Calculated properties

alpha-Hf ((10-10) biaxial strain, ε_∥ = +1.5%, ε_⊥ = 0) was studied in r2SCAN (remark: without LO-TO splitting), where its top optical phonon equals 88 cm⁻¹.
Within PBEsol, orthorhombic Pd₃Nb₂Se₈ in Pbam, #55 (-1% (001) biaxial strain) is found to have a theoretical band gap of 0.43 eV.
Within SevenNet-l3i5 (machine-learned potential), Na3CaYSe4 in P-43m is found to have a longitudinal speed of sound in a polycrystal of 3.940 km/s, a transverse speed of sound in a polycrystal of 1.940 km/s and an elastic Debye temperature of 205.4 K.
Within PBEsol, trigonal ScY₂N₃ in P-3m1, #164 (remark: doubtful) is found to have a shear modulus (Hill average) of 134.4 GPa, a Young's modulus (Hill average) of 323.5 GPa, an elastic constant C11 of 356.0 GPa, an elastic constant C12 of 94.65 GPa, an elastic constant C13 of 91.42 GPa and an elastic constant C33 of 366.4 GPa.
Within PBEsol, orthorhombic W₂MoO₉ in Cmmm, #65 (-1% uniaxial deformation along [010]) is found to have a longest distance from O to its first shell of neighbours of 1.911 Å and a mean transverse strain of 0.139 %.
orthorhombic NaLaZr₂O₆ in Imm2, #44 was studied in HSE06@PBE, where its theoretical band gap equals 5.61 eV.
Within GFN1-xTB (tight binding), zincblende SiC (+2.4% uniaxial deformation along [001]) (remark: doubtful) is found to have a hole mass (harmonic mean over directions) of 0.771 m_e. Experiment gives unstrained SiC (3C, F-43m) a hole mass of 0.45 m_e.
Within r2SCAN, rhombohedral Al₂NP in R3m, #160 (+1% [1-100] uniaxial strain, lateral dimensions fixed) is found to have a lowest optical phonon at the zone centre (negative if imaginary) of 162.2 cm⁻¹.
rhombohedral YSc₂In₂N₅ in R3m, #160 was studied in PBEsol, where its energy of formation equals -1.12 eV per atom.
Within PBE, tausonite (SrTiO₃) (remark: without LO-TO splitting) is found to have a top optical phonon of 510 cm⁻¹. In the lab, it shows a highest zone-centre phonon of 546 cm⁻¹ (cubic perovskite, earlier experimental reports).
wurtzite AlAs in P63mc was studied in RPBE+D3, where its elastic constant C33 equals 153.2 GPa and its elastic constant C44 equals 31.56 GPa.
Zr2NCl in P-6m2 was studied in PET-OMat-S (machine-learned potential), where its elastic constant C44 equals 65.51 GPa, its Poisson's ratio (Hill average) equals 0.216, its longitudinal speed of sound in a polycrystal equals 5.942 km/s, its transverse speed of sound in a polycrystal equals 3.578 km/s and its elastic Debye temperature equals 474.0 K.
In3P2As in Imm2 was studied in LDA, where its theoretical smallest direct gap equals 0.247 eV.
Within PBEsol, rhombohedral LiMg₅O₃F₅ in R3m, #160 is found to have a theoretical band gap of 3.97 eV.
Within SevenNet-l3i5 (machine-learned potential), RuNiGe4 in R-3m is found to have an elastic constant C44 of 4.89 GPa, a Poisson's ratio (Hill average) of 0.472, a longitudinal speed of sound in a polycrystal of 4.260 km/s, a transverse speed of sound in a polycrystal of 0.986 km/s and an elastic Debye temperature of 132.5 K.
BaTiPCl in R3m was studied in PBEsol, where its theoretical band gap equals 0.00 eV.
tetragonal NbMnN in I4₁md, #109 was studied in PET-OMat-S (machine-learned potential) (remark: doubtful: it relaxed to a cell whose proportions differ from the given one's by over 8%), where its shear modulus (Hill average) equals 60.32 GPa, its Young's modulus (Hill average) equals 155.4 GPa, its Poisson's ratio (Hill average) equals 0.288, its longitudinal speed of sound in a polycrystal equals 5.336 km/s, its transverse speed of sound in a polycrystal equals 2.910 km/s and its elastic Debye temperature equals 415.5 K.
tetragonal FeNi₆Al in P4/mmm, #123 was studied in SevenNet-0 (machine-learned potential), where its energy of formation equals -0.23 eV per atom.
Within PET-OMAD-S (machine-learned potential), trigonal AuCuSn₂ in P-3m1, #164 (+0.75% uniaxial deformation along [1-100]) is found to have an energy relative to the unstrained cell of 0.209 meV/atom and a uniaxial stress, positive in tension of 0.439 GPa.
cubic Ga₄C in P-43m, #215 was studied in r2SCAN, where its volume equals 15.9 Å³ per atom.
Within LAK, Hf5MoC4 in P-3m1 (at 4 GPa) is found to have a theoretical band gap of 0.00 eV.
Within PBEsol, tetragonal Sr₂TiNbO₆ in P4/mmm, #123 (-2.4% uniaxial deformation along [001]) is found to have a density of states within about 0.2 eV of the Fermi level of 0.189 states/eV per atom, an energy relative to the unstrained cell of 8.002 meV/atom and a uniaxial stress, positive in tension of -8.750 GPa.
Within PBE, tetragonal Li₃Co₄O₄F₃ in I4/mmm, #139 (-1% (001) biaxial strain) is found to have a volume of 9.1 Å³ per atom.
trigonal SnPt₂Se₆ in P-3m1, #164 (+3% [0001] uniaxial strain, lateral dimensions fixed) was studied in PBE+D3(BJ), where its theoretical band gap equals 0.00 eV.